First-principles data

Formula & Space group & Case & measured & Functional & Calculated smallest direct gap [eV] \\
\hline
GaAlAs2 & P-4m2, no. 115 & -4.5% biaxial strain in the (001) plane & - & HSE06@PBE & 2.171 \\
monoclinic indium monoselenide & - & - & InSe (rhombohedral, R3m): smallest direct gap 1.35 eV & rVV10 & 1.149 \\
SnGeSb4Te8 & - & freestanding sheet & - & GLLB-SC & 1.198 \\
CuGaSSe & Cc, no. 9 & +0.75% biaxial strain in the (001) plane & unstrained CuGaSSe (I-42d): band gap 2.08 eV (experimental value quoted from Samanta) & HSE06+D3(BJ)-ATM & 1.497 \\
Ge3Si3N8 & P-6, no. 174 & at 15 GPa & - & HSE06@PBE & 5.192 \\
rubidium hexabromostannate & Fm-3m, no. 225 & on the lattice of Rb2SnI6 & - & HSE06@PBE & 2.724 \\
Ba3ZrTi2O9 & Pmm2, no. 25 & - & - & HSEsol & 3.949 \\
zinc-blende CdSe & F-43m & - & band gap 1.7 eV (sphalerite, 300 K, direct) & PBE0 & 2.137 \\
WMoO4 & P-6m2, no. 187 & - & - & GW (G₀W₀@PBE) & 2.021 \\
LuAl3O6 & R3 & -0.8% uniaxial strain along [1-100] & - & DFT-r2SCAN & 5.803 \\
ilmenite-type NaNbO3 & R-3 & - & NaNbO3 (Pbcm): smallest direct gap 4.45 eV (295 K, spectroscopic ellipsometry) & GLLB-SC & 6.683 \\
RbNa5S6 & Amm2, no. 38 & +3% biaxial strain in the (010) plane, other dimensions held & - & DFT-HSE06 & 2.868 \\